Calculated properties

## Rh6IrSc in Fm-3m, No. 225
PET-MAD-S 1.6 (machine-learned potential) results
longitudinal speed of sound in a polycrystal: 5.738 km/s
transverse speed of sound in a polycrystal: 3.240 km/s
elastic Debye temperature: 443.6 K

## ScHg2CuTe4 in Cm, No. 8
PBEsol results
remark: without LO-TO splitting
top optical phonon: 251 cm-1

## Al4NP2As in Pmm2, No. 25
r2SCAN results
lattice constant a: 3.730 Å
lattice constant b: 3.733 Å
lattice constant c: 10.29 Å
density: 3.001 g/cm³
mean distance to the nearest neighbour: 2.232 Å

## TiO2-II in Pbcn
PET-OMAD-S (machine-learned potential) results
mean lattice thermal conductivity at 300 K: 6.456 W/(m K)
mean lattice thermal conductivity at 300 K with a single isotope of each element: 6.479 W/(m K)
measured: TiO2 (rutile, P42/mnm): thermal conductivity = 8.4 W/(m K) (300 K)

## Mn3VNb2 in P4/mmm, No. 123, biaxial ε∥ = +2%, (110) plane
MACE-MPA-0 (machine-learned potential) results
remark: without LO-TO splitting
top optical phonon: 265 cm-1

## PdPt2LaSi2 in P-3m1, No. 164
MACE-MPA-0 (machine-learned potential) results
bulk modulus: 131 GPa

## Bi3K3Te2SSe3 in Cm, No. 8
PBEsol results
theoretical smallest direct gap: 1.213 eV

## Zr2GaSb3 in P-4m2
OFR2 results
energy of formation: -0.7 eV/atom

## AlGa2B2As5 in R3m, No. 160
r2SCAN+rVV10+SOC results
hole mass (harmonic mean over directions): 0.181 m_e

## VPd2Au in P4/mmm, -1.5% uniaxial strain along [100]
HSE06 results
theoretical band gap: 0.0 eV

## SnPdSc in F-43m, No. 216, constrained to the ScNiSn lattice
PBEsol results
density of states within about 0.2 eV of the Fermi level: 0.889 states/eV per atom
mean Fermi velocity: 3.468 10⁵ m/s
Drude plasma energy (mean over directions): 4.410 eV
resistivity times mean free path, ρλ (mean over directions): 10.71 10⁻¹⁶ Ω m²

## CuLa2Si in Pmmm, No. 47
PBEsol results
remark: without LO-TO splitting
top optical phonon: 235 cm-1

## SnPdSb2 in Cmmm, No. 65
PET-MAD-S 1.6 (machine-learned potential) results
remark: without LO-TO splitting
top optical phonon: 178 cm-1

## SbOCl2Br in C2/m, No. 12
GW (G0W0 from r2SCAN) results
theoretical smallest direct gap: 3.111 eV

## Hf2SnS6 in P-3m1, at 1.5 GPa
PET-MAD-S 1.6+D3(BJ) (machine-learned potential) results
volume: 22 Å³/atom

## ordered Mo0.75W0.25O3 in Cm, No. 8, +2.4% biaxial strain parallel to (001), zero out-of-plane strain
r2SCAN+SOC results
energy relative to the unstrained cell: 12.95 meV/atom
mean in-plane stress, positive in tension: 5.534 GPa

## Ta3AlC2 in P63/mmc, +0.5% uniaxial strain along [1-100]
r2SCAN results
volume: 13 Å³/atom
measured: unstrained Ta3AlC2 (P63/mmc): volume = 13.18 Å³/atom (293 K, diffraction)

## ScHgRbF6 in P312, No. 149
SevenNet-0 (machine-learned potential) results
bulk modulus: 24 GPa

## ordered InI0.5Br0.5 in P-1, No. 2
HSE06+D3(BJ) results
remark: doubtful: it relaxed to a cell whose proportions differ from the given one's by over 8%
energy of formation: -0.7 eV/atom

## NiW2Ta3 in P4/mmm, No. 123
PBEsol results
bulk modulus: 245 GPa

## Sn2ZrHfAs2 in P4mm, No. 99
HSE06 results
energy of formation: -0.6 eV/atom

## Nb2Pd3O8 in P-1, No. 2, constrained to the Cu3Nb2O8 lattice
r2SCAN results
remark: doubtful: two programs disagree under PBEsol
density of states within about 0.4 eV of the Fermi level: 0.229 states/eV per atom

## Zr4P2Se3S in Pm, No. 6, under uniaxial strain of -2.25% in the [100] direction
r2SCAN+D3(BJ) results
lowest optical phonon at the zone centre (negative if imaginary): 90.64 cm⁻¹

## HfScP2 in P4/mmm, No. 123
r2SCAN results
density: 6.515 g/cm³
mean distance to the nearest neighbour: 2.626 Å
lattice constant a: 3.721 Å
lattice constant c: 5.253 Å
mean distance from the Hf site to its 6 nearest neighbours: 2.630 Å

## AlGaAsSb in Pmm2, No. 25, biaxial ε∥ = -1%, (001) plane
HSE06 results
theoretical band gap: 0.8 eV

## InPdCuLa in R3m, No. 160
LDA results
theoretical band gap: 0.0 eV

## FeRh3Al2 in P4/mmm, -3% uniaxial strain along [100]
PBEsol+SOC results
density of states within about 0.2 eV of the Fermi level: 0.500 states/eV per atom
largest spin moment on one atom: 3.105 μB
largest orbital moment on one atom, in size: 0.064 μB

## Zr3N4 in R-3m, No. 166, biaxial ε∥ = +1.6%, (0001) plane
HSE06 results
theoretical band gap: 2.0 eV
measured: unstrained Zr3N4 (cubic Th3P4 type, I-43d): band gap = 1.6 eV (direct; spectroscopy combined with theory, soft X-ray spectroscopy)

## ScPdAs in F-43m, on the lattice of ScPdSb
r2SCAN results
remark: doubtful: the gap is so narrow that the bands may be crossed or inverted
theoretical smallest direct gap: 0.126 eV

## BAs in R-3m, No. 166
GFN1-xTB (tight binding) results
volume: 13 Å³/atom
measured: BAs (F-43m): volume = 13.63 Å³/atom (diffraction)

## V5S4 in I4/m, No. 87
r2SCAN+rVV10 results
volume: 14 Å³/atom
measured: volume = 14.47 Å³/atom (diffraction)

## Sr3SiO in Imma, No. 74
HSE06 results
volume: 26 Å³/atom
measured: Sr3SiO (Pnma): volume = 25.54 Å³/atom (diffraction)